{"compound": "HfZrTiN3", "space_group": "Imm2", "system": "+1.6% uniaxial strain along [100]", "method": "r²SCAN+rVV10", "DOS within ~0.2 eV of EF [states/eV per atom]": 0.385}
{"compound": "MoBaP2O8", "space_group": "C2/m", "system": "biaxially strained by -0.8% in the (001) plane", "method": "PBEsol", "remark": "doubtful", "DOS within ~0.4 eV of EF [states/eV per atom]": 0.247, "spin polarization ratio near the Fermi energy [%]": 99.30}
{"compound": "SnSi4C5", "space_group": "P3m1", "system": "+3% uniaxial strain along [1-100]", "method": "GFN1-xTB (tight binding)", "calculated minimum direct band gap [eV]": 2.407}
{"compound": "Al2GaInN4", "space_group": "Cm", "method": "HSE06@PBE", "calculated Eg [eV]": 2.7}
{"compound": "Li3Sb", "space_group": "Fm-3m", "system": "biaxially strained by +1.2% in the (111) plane", "method": "GLLB-SC", "CBM effective mass [m_e]": 0.36}
{"compound": "ZrHfO4", "space_group": "P-4m2", "system": "biaxially strained by +1% in the (001) plane", "method": "PBE", "energy relative to the unstrained structure [meV atom⁻¹]": 3.554, "half-trace of the in-plane stress tensor (compression negative) [GPa]": 5.303}
{"compound": "NbMoCN", "space_group": "R3m", "system": "-2% biaxial strain in the (0001) plane", "method": "LDA", "DOS within ~0.2 eV of EF [states/eV per atom]": 0.363, "average electron speed at the Fermi level [10⁵ m/s]": 5.476}
{"compound": "AlP", "space_group": "F-43m", "system": "with the lattice vectors of AlAs", "method": "TPSS", "calculated minimum direct band gap [eV]": 2.544, "measured": "unstrained AlP (zincblende, F-43m): smallest direct gap 3.63 eV (at zone centre, extrapolated to 0 K)"}
{"compound": "InB2N3", "system": "sheet, +1.5% uniaxial strain in its plane, at right angles to a shortest lattice vector", "method": "HSE06", "calculated Eg [eV]": 4.3}
{"compound": "ZrCoN2Cl", "space_group": "F222", "system": "(001) plane strained biaxially by +3.6%, remaining dimensions unchanged", "method": "PBEsol", "remark": "doubtful", "energy relative to the unstrained structure [meV atom⁻¹]": 24.94}
{"compound": "NiTiSi4", "space_group": "R-3m", "system": "uniaxial strain ε = -4.5% along [1-100]", "method": "PBEsol", "cell parameter along the c axis [Å]": 22.76, "ρ [g/cm3]": 4.265, "mean nearest-neighbor separation [Å]": 2.345, "distance from nickel to the closest atom in its first coordination shell [Å]": 2.295, "longest Ni bond length in the first coordination shell [Å]": 2.338, "mean ε_trans [%]": 1.464}
{"compound": "CoFe2Mn", "space_group": "P-6m2", "method": "PBE", "remark": "doubtful", "DOS within ~0.2 eV of EF [states/eV per atom]": 1.155, "average electron speed at the Fermi level [10⁵ m/s]": 3.040, "spin polarization ratio near the Fermi energy [%]": -13.67, "highest spin magnetic moment among all atomic sites [μ_B]": 1.332, "intraband plasma frequency ωp (isotropic average) [eV]": 5.574, "in-plane Drude plasma frequency [eV]": 5.753}
{"compound": "TiBaO3", "space_group": "Amm2", "system": "biaxially strained by +1.2% in the (001) plane", "method": "PBEsol", "remark": "without LO-TO splitting", "ω_max(Γ) [cm⁻¹]": 511, "measured": "unstrained TiBaO3 (Amm2): highest zone-centre phonon 532 cm⁻¹ (Raman scattering)"}
{"compound": "BAs", "space_group": "P63/mmc", "system": "+1% biaxial strain in the (0001) plane, other dimensions held", "method": "GFN1-xTB (tight binding)", "energy relative to the unstrained structure [meV atom⁻¹]": 5.734, "half-trace of the in-plane stress tensor (compression negative) [GPa]": 5.225}
{"compound": "AlGaN2", "space_group": "P3m1", "system": "biaxially strained by +0.5% in the (0001) plane", "method": "PBEsol", "unit cell dimension a [Å]": 3.162, "cell parameter along the c axis [Å]": 5.083, "ρ [g/cm3]": 4.706, "mean nearest-neighbor separation [Å]": 1.913, "distance from aluminum to the closest atom in its first coordination shell [Å]": 1.900, "longest Al bond length in the first coordination shell [Å]": 1.912}
{"compound": "TiPbO3", "space_group": "Amm2", "method": "MACE-MPA-0 (machine-learned potential)", "volume [Å^3/atom]": 13, "measured": "TiPbO3 (P4mm): volume 12.63 Å³/atom (diffraction)"}
{"compound": "WPb2ZnO5", "space_group": "P3m1", "method": "rev-vdW-DF2", "ρ [g/cm3]": 8.969, "mean nearest-neighbor separation [Å]": 2.130, "unit cell dimension a [Å]": 3.363, "cell parameter along the c axis [Å]": 14.05, "mean W-site bond distance (CN = 6) [Å]": 2.064}
{"compound": "AlGa2P2As", "space_group": "P3m1", "method": "PET-OMat-S (machine-learned potential)", "elastic stiffness coefficient c44 [GPa]": 40.15}
{"compound": "Ga8Se7S", "space_group": "P3m1", "method": "PBE+D3(BJ)", "calculated Eg [eV]": 0.8}
{"compound": "ZrHfSSe3", "space_group": "P3m1", "system": "biaxially strained by +1.5% in the (0001) plane", "method": "HSE06", "calculated Eg [eV]": 1.1}
{"compound": "Bi3SbSe3Te3", "system": "nanosheet", "method": "LDA", "calculated minimum direct band gap [eV]": 0.817}
{"compound": "NiPt2Ti3Ge3", "space_group": "I-4m2", "system": "biaxially strained by +2.4% in the (001) plane", "method": "PET-OMat-S (machine-learned potential)", "energy relative to the unstrained structure [meV atom⁻¹]": 11.46, "half-trace of the in-plane stress tensor (compression negative) [GPa]": 4.437}
{"compound": "LaSc2BO6", "space_group": "R32", "method": "PBE", "ρ [g/cm3]": 4.546, "mean nearest-neighbor separation [Å]": 1.804, "unit cell dimension a [Å]": 5.284, "cell parameter along the c axis [Å]": 15.21, "mean Sc-site bond distance (CN = 3) [Å]": 2.015}
{"compound": "Ge5C3", "space_group": "P-43m", "method": "PBEsol", "heat of formation [eV/atom]": 0.6}
{"compound": "hexagonal diamond Si", "space_group": "P63/mmc", "system": "+0.5% biaxial strain in the (10-10) plane", "method": "PBE", "CBM effective mass [m_e]": 0.28, "measured": "unstrained Si (phase not stated): electron mass 0.19 m_e (light electrons (smaller of two masses))"}
{"compound": "MoWS4", "space_group": "P-6m2", "system": "biaxially strained by -2% in the (0001) plane", "method": "PBE+D3(BJ)", "static relative permittivity": 12}
{"compound": "Zn2As2O7", "space_group": "C2/m", "system": "uniaxial strain ε = +1% along [010]", "method": "PBE", "hole effective mass mh* harmonically averaged over directions [m_e]": 1.715, "energy relative to the unstrained structure [meV atom⁻¹]": 0.305, "longitudinal stress in uniaxial tension (+) or compression (−) [GPa]": 0.850}
{"compound": "C", "space_group": "R-3m", "system": "uniaxial strain ε = +1% along [11-20]", "method": "r²SCANh", "calculated Eg [eV]": 0.0, "measured": "unstrained C (diamond, Fd-3m): band gap 5.5 eV"}
{"compound": "AgSbOTe", "space_group": "P3m1", "system": "with the lattice vectors of AgSbOSe", "method": "PBE+D3(BJ)", "DOS within ~0.4 eV of EF [states/eV per atom]": 0.375}
{"compound": "Zn3Cd5Te8", "space_group": "Cm", "method": "PET-MAD-S 1.6 (machine-learned potential)", "volume [Å^3/atom]": 33}
{"compound": "P2Te2Se", "system": "nanosheet", "method": "PBEsol", "ionization potential [eV]": 4.5}
{"compound": "Ga6AlAs6Sb", "space_group": "Cm", "system": "+1.6% biaxial strain in the (001) plane", "method": "PBEsol", "calculated Eg [eV]": 0.2}